Calculated properties

r2SCAN meta-GGA gives Ag₂Cl₆Re (space group Fm3̄m, no. 225) a mean atomic volume of 23.5 Å3/atom. When Ag2Cl6Re (R-3) is measured, the volume is 23.19 Å³/atom (293 K, diffraction).
SevenNet-0 (machine-learned potential) predicts that BaPb (space group P1̄, no. 2) has a mean atomic volume of 41.1 Å3/atom.
DFT (PBEsol) predicts that NbO₆Si₂ (space group P3̄1m, no. 162) (uniaxial [0001] strain of +1.5%) has a mean atomic volume of 9.2 Å3/atom.
MACE-MPA-0 (machine-learned potential) gives CaLaNi₈Sr₂ (space group R3m, no. 160) a mean atomic volume of 16.7 Å3/atom.
DFT (PBEsol) predicts that AsNa₆PS₈ (space group Pm, no. 6) has a mean atomic volume of 26.2 Å3/atom.
DFT (PBEsol) predicts that CoRh₈ (space group I4/mmm, no. 139) (2 GPa) has a mean atomic volume of 13.1 Å3/atom.
PET-OMat-S+D3(BJ) (machine-learned potential) gives CuO₇ScV₂ (space group C2, no. 5) a mean atomic volume of 13.0 Å3/atom.
GAM gives PbSr₅Te₆ (space group P3̄1m, no. 162) a mean atomic volume of 40.2 Å3/atom.
rev-vdW-DF2 gives S₂Ta (space group R3̄m, no. 166) (6 GPa) a mean atomic volume of 17.8 Å3/atom. Experiment gives S2Ta (Fmm2) at ambient pressure a volume of 35.06 Å³/atom (diffraction).
vdW-DF2 predicts that GeN₄Y₂Zn (space group I4̄2m, no. 121) has a mean atomic volume of 16.0 Å3/atom.
PET-OMat-S (machine-learned potential) gives MgHg2Zn2Te5 (space group C2) a mean atomic volume of 33.4 Å3/atom.
DFT (PBEsol) gives Co₃Ni₂Pd₂ (space group R3m, no. 160) a mean atomic volume of 11.8 Å3/atom.
SevenNet-l3i5 (machine-learned potential) gives Cs₂F₆Ir (space group P3̄m1, no. 164) a mean atomic volume of 20.0 Å3/atom. In experiments on it, the volume is 18.78 Å³/atom (296 K, diffraction).
rev-vdW-DF2 predicts that ZnAl2GeO6 (space group P-3m1) has a mean atomic volume of 10.8 Å3/atom.
HSE06+D3(BJ) gives S₃TeTi₂ (space group P3m1, no. 156) a mean atomic volume of 19.5 Å3/atom.
DFT (PBEsol) gives AuIn₁₂PtSr₂ (space group I4/mmm, no. 139) a mean atomic volume of 25.8 Å3/atom.
SevenNet-l3i5 (machine-learned potential) predicts that F₆NiRb (space group R3̄m, no. 166) has a mean atomic volume of 15.7 Å3/atom.
r2SCAN meta-GGA predicts that Cd₂Sn₂Sr (space group P2₁/m, no. 11) has a mean atomic volume of 28.3 Å3/atom.
DFT (PBEsol) gives MnP-type PdSi (4.5 GPa) a mean atomic volume of 14.2 Å3/atom. As measured, PdSi (Pnma) at ambient pressure has a volume of 14.51 Å³/atom (diffraction).
r2SCAN meta-GGA predicts that C₃MoNbSi (space group P3m1, no. 156) (P3m1 atomic arrangement with 21% mixed pairs) has a mean atomic volume of 12.5 Å3/atom.
MACE-MPA-0 (machine-learned potential) gives CdCs₂F₆Zn (space group P4/mmm, no. 123) (P4/mmm atomic arrangement with 67% mixed pairs) a mean atomic volume of 17.4 Å3/atom.
r2SCAN meta-GGA predicts that CuIn₂MnS₄ (space group Amm2, no. 38) has a mean atomic volume of 22.9 Å3/atom.
DFT (PBEsol) gives Al₇CoCu₄ (space group Cmm2, no. 35) (16 GPa) a mean atomic volume of 12.5 Å3/atom.
PET-OMat-S (machine-learned potential) predicts that Ti2Ni4ZnAl (space group P-3m1) (-3.6% uniaxial strain along [1-100]) has a mean atomic volume of 13.1 Å3/atom.
DFT (PBEsol) gives Rb2SnCl4 (space group C2/m) a mean atomic volume of 30.9 Å3/atom.
SevenNet-0 (machine-learned potential) predicts that LiO₆Sn₂Ti (space group I4/m, no. 87) has a mean atomic volume of 11.8 Å3/atom.
PET-OMAD-S (machine-learned potential) predicts that Mg₃Te₄Y (space group Cmmm, no. 65) has a mean atomic volume of 26.6 Å3/atom.
MS0 gives ZrCd3 (space group Pm-3m) a mean atomic volume of 20.9 Å3/atom. When ZrCd3 (P4/mmm) is measured, the volume is 20.99 Å³/atom (diffraction).
SevenNet-0 (machine-learned potential) predicts that CuSr₅ (space group P4/mmm, no. 123) has a mean atomic volume of 44.0 Å3/atom.
DFT (PBEsol) predicts that CaO6Br2 (space group C2/c) has a mean atomic volume of 14.9 Å3/atom.
DFT (PBEsol) gives Mo3Ru2Ni (space group P-6m2) a mean atomic volume of 13.9 Å3/atom.
DFT (PBEsol) gives Fe₅Ta₄Ti (space group P4/mmm, no. 123) (biaxial ε_∥ = -2.4%, (001) plane) a mean atomic volume of 13.3 Å3/atom.